According to r²SCAN, Lu11Y5O24 (space group P1) has a volume of 14.2 Å³/atom. According to r²SCAN, LaYPd5Si2 (space group P4/mmm) has a volume of 17.8 Å³/atom. According to r²SCAN, Cr2RhC (space group R-3m) has a volume of 11.2 Å³/atom. According to r²SCAN, La4IrPt (space group C2/c) has a volume of 32.0 Å³/atom. According to r²SCAN+U+rVV10, Tl2CrCl3F (space group Cmmm) has a volume of 23.0 Å³/atom. At the r²SCAN level, Sc6AuAl5 (space group Cmmm) shows a volume of 19.4 Å³/atom. According to r²SCAN, Sr2MgAg16 (space group R3m) has a volume of 20.1 Å³/atom. At the r²SCAN level, Ba2Mg6Ge3 (space group P-62m) shows a volume of 26.3 Å³/atom. According to r²SCAN+rVV10, KScI4 (space group C2/c) has a volume of 49.3 Å³/atom. At the r²SCAN level, La2Zn3GaGe4 (space group P-4m2) shows a volume of 20.3 Å³/atom. At the r²SCAN level, Ta5Mo (space group P4/mmm) shows a volume of 17.6 Å³/atom. According to r²SCAN, InNb2F11 (space group Ibam) has a volume of 18.1 Å³/atom. At the r²SCAN+rVV10 level, C3H3KO3 (space group P21/c) shows a volume of 12.0 Å³/atom. Experiment gives C3H3KO3 (P21/c) a volume of 12.86 Å³/atom (diffraction). At the r²SCAN level, TiFe6Ga (space group Cmmm) shows a volume of 12.4 Å³/atom. According to r²SCAN, Fr2KZrOF5 (space group I4mm) has a volume of 20.6 Å³/atom. At the r²SCAN level, V7Zn (space group R-3m) shows a volume of 13.4 Å³/atom. At the r²SCAN level, La3CoRh (space group P21/m) shows a volume of 28.4 Å³/atom. At the r²SCAN level, NbNi14Al (space group P4/mmm) shows a volume of 11.0 Å³/atom. According to r²SCAN+rVV10, ZrTe2 (space group C2/m) has a volume of 26.7 Å³/atom. At the r²SCAN+rVV10 level, K3LiU2Se6 (space group C2/m) shows a volume of 28.6 Å³/atom. At the r²SCAN level, Ti4NbNi5Sn5 (space group R3m) shows a volume of 17.3 Å³/atom. According to r²SCAN+rVV10, C18H20N2O6S2 (space group C2) has a volume of 9.4 Å³/atom. Experimentally, it has a volume of 10.24 Å³/atom (293 K, diffraction). According to r²SCAN+rVV10, C10H10CuN2O4 (space group P-1) has a volume of 9.9 Å³/atom. At the r²SCAN level, Sc5Ru4Au (space group P4/mmm) shows a volume of 16.8 Å³/atom.